Calculations on Cs₄Cd₄P₂BiSb (space group P4mm) (superlattice with a 1 + 1 repeat) with PET-OMat-S (machine-learned potential) yield an atomic volume of 35.3 Å³/atom. Calculations on NiIr2Si2 (space group P-3m1) with DFT (PBEsol) yield an atomic volume of 13.3 Å³/atom. Calculations on NaPoSe₂ (space group I4₁/amd) with r2SCAN meta-GGA yield an atomic volume of 27.0 Å³/atom. With r2SCAN meta-GGA, we obtain for V₄MnCrAl₂ (space group P4̄m2) (superlattice with a 1 + 1 repeat) an atomic volume of 12.8 Å³/atom. Calculations on Cs2BaSrSb2 (space group Pccm) (1 + 1 superlattice) with r2SCAN meta-GGA yield an atomic volume of 50.9 Å³/atom. With DFT (PBEsol), we obtain for Fe4Co2SiGe (space group P-4m2) (1 + 1 superlattice) an atomic volume of 10.9 Å³/atom. Calculations on rock-salt magnesium selenide (space group Fm3̄m) with r2SCAN meta-GGA yield an atomic volume of 20.5 Å³/atom. With PET-MAD-S 1.6 (machine-learned potential), we obtain for IrGe (space group Pnma) an atomic volume of 15.7 Å³/atom. Experiment gives it a volume of 15.37 Å³/atom (diffraction). Calculations on USbAsO₆ (space group C2/m) (superlattice with a 2 + 2 repeat) with rVV10 yield an atomic volume of 14.8 Å³/atom. Calculations on SmScP2 (space group R-3m) with DFT (PBEsol) yield an atomic volume of 20.7 Å³/atom. With HSE06 hybrid DFT, we obtain for Ag2AlGaS4 (space group P2221) (2 + 2 superlattice) an atomic volume of 21.5 Å³/atom. With PET-OMAD-S (machine-learned potential), we obtain for Ta₃Nb₃GaPt (space group R3) (superlattice with a 1 + 1 repeat) an atomic volume of 16.9 Å³/atom. With r2SCAN meta-GGA, we obtain for InAl₂NP₂ (space group P3m1) an atomic volume of 18.6 Å³/atom. Calculations on AgSb (space group Pmma) with DFT (PBEsol) yield an atomic volume of 21.9 Å³/atom. With WC, we obtain for KO (space group Cmce) an atomic volume of 18.4 Å³/atom. Experimentally, it has a volume of 19.10 Å³/atom (diffraction). With rVV10, we obtain for ZnCdC2N4 (space group R-3m) (1 + 1 superlattice) an atomic volume of 12.3 Å³/atom. Calculations on NbRuCo (space group P6₃/mmc) with DFT (PBEsol) yield an atomic volume of 13.4 Å³/atom. Calculations on SrAlBi2 (space group P4/mmm) with r2SCAN+D4 yield an atomic volume of 29.2 Å³/atom. Calculations on TlKCdO₂ (space group I4mm) with HSE06 hybrid DFT yield an atomic volume of 22.3 Å³/atom. With MACE-MPA-0 (machine-learned potential), we obtain for TlRbLi₂Se₂ (space group P4mm) an atomic volume of 26.7 Å³/atom. Calculations on SbGaSe₂Te (space group R3m) with rev-vdW-DF2 yield an atomic volume of 28.6 Å³/atom. Calculations on hexagonal titanium diboride with DFT (PBEsol) yield an atomic volume of 8.4 Å³/atom. When it is measured, the volume is 8.59 Å³/atom (diffraction). Calculations on reidite (ZrSiO4) (space group I41/a) with rigid-ion Morse (force field) yield an atomic volume of 9.9 Å³/atom. In the lab, it shows a volume of 9.81 Å³/atom (diffraction). Calculations on Y4PdPtAl2 (space group Pmm2) (2 + 2 superlattice) with PET-OMat-S (machine-learned potential) yield an atomic volume of 23.7 Å³/atom.